- ScSbSe2Te (space group No. 160): DFT-LDA Hill-averaged shear modulus G_H 27.82 GPa, Young's modulus (Voigt–Reuss–Hill average) 68.90 GPa, elastic tensor component C11 92.85 GPa, elastic tensor component C12 27.42 GPa, elastic tensor component C13 24.41 GPa
- CoNi3Si4 (space group No. 6): DFT-LDA D(E) averaged from about 0.2 eV below to about 0.2 eV above E_F 0.291 states/eV per atom
- S (space group No. 154): r²SCAN (remark: doubtful: it relaxed to a cell whose proportions differ from the given one's by over 8%) hole conductivity effective mass (directional harmonic mean) 1.091 mₑ
- hcp Co (space group P63/mmc), -3% biaxial strain in the (0001) plane: SevenNet-l3i5 (machine-learned potential) lowest optical phonon frequency at Γ (imaginary shown as negative) 134.7 1/cm
- alpha-B (space group No. 166): GW (G0W0 from PBE) calculated band-gap energy 1.9 eV; vs measured: B (phase not stated): band gap 1.5 eV (0 K)
- antifluorite Li2O, biaxially strained by +2% in the (111) plane: HSE06@PBE calculated direct gap E_g,dir 6.905 eV
- Cr2F5 (space group No. 15), magnetic ordering: ferromagnetic: vdW-DF2 maximum spin magnetic moment on a single atom 3.671 μ_B; vs measured: Cr2F5 (C2/c): ordered moment 2.66 μB (for Cr, 2 K, neutron powder diffraction)
- CaCu5 (space group No. 191), biaxially strained by -0.5% in the (11-20) plane: GGA-PBEsol a-axis length 4.999 angstrom, unit-cell edge length c 3.960 angstrom, mass density 6.895 g/cc, ⟨d_NN⟩ 2.522 angstrom, shortest bond length from Cu to its first coordination sphere 2.446 angstrom, longest Cu–neighbour distance in the first coordination sphere 2.520 angstrom; vs measured: unstrained CaCu5 (CaCu5 type, P6/mmm): a = 5.09, c = 4.09 Å
- ordered InSb0.25As0.75 (space group No. 156), biaxially strained by +1.6% in the (0001) plane: TPSS calculated band-gap energy 0.0 eV
- tetradymite-type Sb2SeTe2, under uniaxial strain of +0.75% in the [11-20] direction: PBE+D3(BJ) average Poisson strain -0.255 %
- RuCo4Si10 (space group No. 139): PET-OMat-S (machine-learned potential) Hill-averaged shear modulus G_H 66.46 GPa, Young's modulus (Voigt–Reuss–Hill average) 175.7 GPa, elastic tensor component C11 244.8 GPa, elastic tensor component C12 102.0 GPa, elastic tensor component C13 140.3 GPa, elastic tensor component C33 226.0 GPa
- AgIn (space group No. 6), ε_biax = +1.6% in the (001) plane, all other strains zero: DFT-LDA D(E) averaged from about 0.2 eV below to about 0.2 eV above E_F 0.319 states/eV per atom